Computed values

* chalcopyrite GaCuSe2 in No. 122: PET-OMAD-S (machine-learned potential) atomic volume 21.5 Å³ per atom [experiment: volume = 21.76 Å³/atom (293 K, diffraction)]
* orthorhombic potassium silver phosphide K2AgP in No. 63: optB88-vdW (remark: doubtful: it includes the strain energy of another functional's geometry) enthalpy of formation -0.44 eV/atom
* TaNbCN in P321, 1 + 1 superlattice: GGA-PBEsol density of states within about 0.4 eV of the Fermi energy 0.384 states/eV per atom
* BiSbSTe2, 2D form, bilayer, parallel stacking, Te over S: HSE06 hybrid DFT (remark: doubtful) calculated Eg (direct) 0.786 eV
* TaSnC2 in P63mc: GGA-PBEsol atomic volume 15.1 Å³ per atom
* monoclinic Pt2Ni2GeSi3 in No. 6, (1,1) superlattice: DFT-LDA density of states within about 0.4 eV of the Fermi energy 0.324 states/eV per atom
* orthorhombic intermetallic Li2MgAg in No. 51, (2,2) superlattice: GGA-PBE density of states within about 0.4 eV of the Fermi energy 0.358 states/eV per atom
* trigonal Al2In2SSe3 in No. 156: rVV10 hole conductivity effective mass (directional harmonic mean) 0.301 mₑ
* ZrSSe, 2D form, 2L, θ = 180°, S atop Se: HSE06@PBE calculated Eg (direct) 2.198 eV
* monoclinic Ga3SbPAs in No. 6, (2,2) superlattice: PBEsol+D3(BJ) enthalpy of formation -0.19 eV/atom
* monoclinic yttrium tantalum oxide YTaO4 in No. 4: PW91 hole conductivity effective mass (directional harmonic mean) 1.868 mₑ
* trigonal copper aluminum indium oxide Cu2AlInO4 in No. 156, (2,2) superlattice: GGA-PBE magnetic moment 0.03 μ_B/atom